{"formula": "hexagonal LaHBr2", "sg": "P63/mmc", "xc": "rVV10", "ΔH_f [eV atom⁻¹]": -1.84}
{"formula": "trigonal ordered In0.125Ga0.875Se0.75S0.25", "sg": "P3m1", "xc": "PET-OMAD-S+D3(BJ) (machine-learned potential)", "ΔH_f [eV atom⁻¹]": -0.54}
{"formula": "LiNbO3-type MgTiO3", "sg": "R3c", "case": "-1.5% uniaxial strain along [0001]", "xc": "PBEsol", "V/N [A^3/atom]": 10.1, "measured": "unstrained MgTiO3 (R-3): volume = 10.25 Å³/atom (diffraction)"}
{"formula": "Heusler YPd2Sn", "case": "under 7.5 GPa", "xc": "HSEsol", "V/N [A^3/atom]": 17.7, "measured": "YPd2Sn (Fm-3m) at ambient pressure: volume = 18.96 Å³/atom (diffraction)"}